Simulation summary

optB88-vdW+SOC predicts that Al₄CoIr₅ (#123) has an electronic density of states near the Fermi level (within about 0.2 eV) of 0.500 states/eV per atom, a maximum atom-resolved spin moment of 1.875 μ_B and a magnitude of the largest atomic orbital magnetic moment of 0.047 μ_B. DFT (r2SCAN) gives RuScZn₅ (#123) (-2.4% equibiaxial strain in (001)) an electronic density of states near the Fermi level (within about 0.2 eV) of 0.581 states/eV per atom, a strain energy of 5.210 meV atom⁻¹ and a half-trace of the in-plane stress tensor (compression negative) of -1.805 GPa. hybrid DFT (HSE06) predicts that Nb₄Zn₃ (#191) (fixed Nb₄Al₃ cell) (remark: doubtful) has an electronic density of states near the Fermi level (within about 0.2 eV) of 0.349 states/eV per atom. hybrid DFT (HSE06) gives As₃Fe₅Sb (#44) (+4.5% [001]/[100] shear strain) an electronic density of states near the Fermi level (within about 0.2 eV) of 0.269 states/eV per atom, a spin polarisation near the Fermi level of 2.87 % and a maximum atom-resolved spin moment of 2.906 μ_B. PBEsol+SOC gives AgF₄Pd (#12) an electronic density of states near the Fermi level (within about 0.2 eV) of 0.431 states/eV per atom. v2-sregTM predicts that Fe₂NNiPt (#123) (P = 15 GPa) has an electronic density of states near the Fermi level (within about 0.2 eV) of 0.675 states/eV per atom, a spin polarisation near the Fermi level of -63.40 % and a maximum atom-resolved spin moment of 2.573 μ_B. MVS gives Al₃Fe₂Ru (#123) an electronic density of states near the Fermi level (within about 0.2 eV) of 0.891 states/eV per atom, a spin polarisation near the Fermi level of -48.80 % and a maximum atom-resolved spin moment of 2.257 μ_B. DFT (PBEsol) gives LuMoN2 (R-3m) (on the lattice of ScMoN2) an electronic density of states near the Fermi level (within about 0.2 eV) of 0.329 states/eV per atom and an average Fermi velocity of 5.318 10⁵ m/s. rev-vdW-DF2 gives SeTeZr (#156) (+2.4% equibiaxial strain in (0001)) an electronic density of states near the Fermi level (within about 0.2 eV) of 0.243 states/eV per atom, a strain energy of 9.959 meV atom⁻¹ and a half-trace of the in-plane stress tensor (compression negative) of 2.220 GPa. DFT (r2SCAN) gives CaF₆Mo (#166) an electronic density of states near the Fermi level (within about 0.2 eV) of 0.718 states/eV per atom, a spin polarisation near the Fermi level of 100 % and a maximum atom-resolved spin moment of 1.739 μ_B. hybrid DFT (HSE06) predicts that Sr2Pd4As3 (I-4m2) has an electronic density of states near the Fermi level (within about 0.2 eV) of 0.251 states/eV per atom. DFT (LDA) predicts that Co₃IrTi₂ (#166) (+2.25% [11-20]/[0001] shear strain) has an electronic density of states near the Fermi level (within about 0.2 eV) of 1.414 states/eV per atom. DFT (PBEsol) predicts that Cu2ZnSi2 (C2/m) (+1% biaxial strain in the (001) plane) has an electronic density of states near the Fermi level (within about 0.2 eV) of 0.296 states/eV per atom and a half-trace of the in-plane stress tensor (compression negative) of 1.170 GPa. WC gives CrCo4Ga3 (P4/mmm) an electronic density of states near the Fermi level (within about 0.2 eV) of 0.668 states/eV per atom, a spin polarisation near the Fermi level of 60.23 % and a maximum atom-resolved spin moment of 1.518 μ_B. DFT (LDA) predicts that Mg2CdGeS4 (Cm) has an electronic density of states near the Fermi level (within about 0.2 eV) of 0.033 states/eV per atom. DFT (PBEsol) gives Mn3Fe2Co2 (Fmmm) (at 3 GPa) an electronic density of states near the Fermi level (within about 0.2 eV) of 1.600 states/eV per atom, a spin polarisation near the Fermi level of 7.06 % and a maximum atom-resolved spin moment of 2.213 μ_B. hybrid DFT (HSE06) predicts that La₃Sb₂Te (#164) has an electronic density of states near the Fermi level (within about 0.2 eV) of 0.304 states/eV per atom, a polycrystalline shear modulus in the Voigt-Reuss-Hill approximation of 32.54 GPa, a VRH Young's modulus of 81.90 GPa, a second-order elastic constant C11 of 98.77 GPa, a second-order elastic constant C12 of 29.34 GPa and a second-order elastic constant C13 of 42.64 GPa. r2SCAN+SOC predicts that FeSn2 (I4/mcm) (+4.5% shear strain between [100] and [001]) has an electronic density of states near the Fermi level (within about 0.2 eV) of 0.453 states/eV per atom, a maximum atom-resolved spin moment of 2.170 μ_B and a magnitude of the largest atomic orbital magnetic moment of 0.072 μ_B. When unstrained FeSn2 (I4/mcm) is measured, the ordered moment is 1.7 μB (for Fe, 5 K, magnetic structure in MAGNDATA). MS-B86bl gives AuIn₈ (#139) an electronic density of states near the Fermi level (within about 0.2 eV) of 0.416 states/eV per atom. DFT (PBEsol) gives NpCo2Si2 (I4/mmm) (remark: not the ground state) an electronic density of states near the Fermi level (within about 0.2 eV) of 1.717 states/eV per atom, a spin polarisation near the Fermi level of 68.06 % and a maximum atom-resolved spin moment of 3.140 μ_B. DFT (LDA) gives AuBaGa₂ (#63) an electronic density of states near the Fermi level (within about 0.2 eV) of 0.417 states/eV per atom. hybrid DFT (HSE06) predicts that Lu₂Pt₅Si₂ (#123) has an electronic density of states near the Fermi level (within about 0.2 eV) of 0.261 states/eV per atom, a polycrystalline shear modulus in the Voigt-Reuss-Hill approximation of 67.17 GPa, a VRH Young's modulus of 178.8 GPa, a second-order elastic constant C11 of 239.8 GPa, a second-order elastic constant C12 of 121.0 GPa and a second-order elastic constant C13 of 148.1 GPa. DFT (PBEsol) gives B₂Co₃V (#191) an electronic density of states near the Fermi level (within about 0.2 eV) of 0.788 states/eV per atom. hybrid DFT (HSE06) gives CaFe₂Si₂ (#139) (-3% strain along the [001] axis, no transverse cell relaxation) an electronic density of states near the Fermi level (within about 0.2 eV) of 0.351 states/eV per atom, a spin polarisation near the Fermi level of -29.85 % and a maximum atom-resolved spin moment of 1.440 μ_B.